Computed values

Crystal, Space group, System, Theory, Remark, Result, measured
BaPb2F6, "Immm, #71", -, r2SCAN+U, -, calculated energy band gap 4.95 eV, -
K5LaBi4Te10, "C2/m, #12", -, HSE06, -, calculated E_g^SOC 1.20 eV, -
ZrSnO3, "P2_1/c, #14", substitutional nitrogen on the oxygen site (N_O), "r2SCAN+rVV10, against HSE06's band edges", -, acceptor ionization energy ΔE_A from the valence band edge 0.69 eV; deepest defect level measured from the nearest band edge 0.69 eV, -
GaAl2N3, "I-4m2, #119", -, HSE06, -, calculated energy band gap 4.46 eV, "GaAl2N3 (alloy, P63mc): band gap = 4.87 eV (film, optical transmittance and reflectance)"
Ba2Ti9Sb9, "Cm, #8", -, r2SCAN+rVV10, -, ⟨γ⟩_Wulff 0.64 J/m^2; surface area fraction of the dominant form on the equilibrium crystal shape 59 %; particle flatness (Wulff model) 2.99; elongation of the equilibrium crystal habit 1.02; sphericity of the Wulff shape 0.74; nanoparticle formation energy (size 5 nm) -0.546 eV/atom, -
CoZn3, I4/mmm, "(112) surface, slab: large", RPBE, relaxed again to a volume 9% larger than its try's, ΔE_H (RPBE) -0.23 eV; CH3 adsorption energy (RPBE) 1.07 eV; H adsorption energy minus CH3 adsorption energy (RPBE) -1.30 eV, -
Cm3NbO7, "C222_1, #20", -, "r2SCAN, for its lowest face", -, surface energy γ 0.89 J/m^2; surface IP 5.09 eV, -
Y8HfN8F2, R3m, -, r2SCAN+rVV10, -, density 6.50 g cm⁻³; E_compound − E_competing phases 26 meV atom⁻¹; cohesive energy 6.63 eV/atom; density of states at the Fermi energy 0.15 per eV per atom, -
Cu2PtAl, "I-4m2, #119", (111) facet, r2SCAN+rVV10, -, specific surface energy 2.02 J/m^2, -
MnAl2B, "Pmmm, #47", -, r²SCAN, -, formation energy per atom -0.20 eV/atom, -
Cs8(SH)4(SeH)3(OH), Pm, no spin, r2SCAN+rVV10, -, calculated energy band gap 3.68 eV, -
AgCdGaTe3, Cm, (51-2) surface, r²SCAN, -, specific surface energy 0.27 J/m^2, -
NiAsP, "Cc, #9", -, r²SCAN, -, shear modulus 64 GPa; Young's modulus 159 GPa, -
WAl12, "Im-3, #204", -, r²SCAN, -, density 3.94 g cm⁻³; E_compound − E_competing phases 17 meV atom⁻¹; cohesive energy 3.99 eV/atom; density of states at the Fermi energy 0.27 per eV per atom, density = 3.88 g/cm³ (cubic)
Ti47VGe47B, "Pm, #6", -, r²SCAN, the magnetic order is undecided, magnetization M 0.00 μB/atom, -
BeSc2Se4, "Fd-3m, #227", -, r²SCAN, -, magnetization M 0.00 μB/atom, -
niobium(V) oxide (Nb2O5), "Pmmn, #59", -, DD-RSH-CAM with spin-orbit coupling, -, calculated excess of the smallest direct bandgap over the fundamental bandgap at the DD-RSH-CAM level 0.81 eV, -
AcAsS, "Pnma, #62", -, r²SCAN, -, bulk modulus B 70 GPa, -
Y7CuIr16O48, "P31m, #157", -, r²SCAN, -, calculated energy band gap 0.08 eV, -
Cu3PaTe4, "P-43m, #215", -, r2SCAN+rVV10, -, volume per atom 28.1 Å³ per atom, -
Cu5Ga3Te6I2, "I-43m, #217", -, r2SCAN+rVV10, -, ⟨γ⟩_Wulff 0.50 J/m^2; particle flatness (Wulff model) 1; elongation of the equilibrium crystal habit 1; sphericity of the Wulff shape 0.93; nanoparticle formation energy (size 5 nm) -0.178 eV/atom, -
SrRh2O4, "Pnma, #62", (001) facet, r²SCAN, -, specific surface energy 1.57 J/m^2, -
ScP2O2N3, "P2_1/c, #14", "ion: Cu, by: interstitial, directions: 1", "a search for hops corrected in HSE06 (with a learned potential, which alone relaxed some or all structures)", -, "E_m (Cu_i, lowest-barrier path, HSE06) 3.07 eV", -
WSi, "P4/nmm, #129", "(110) facet, slab: large", RPBE, -, ΔE_H (RPBE) -0.29 eV, -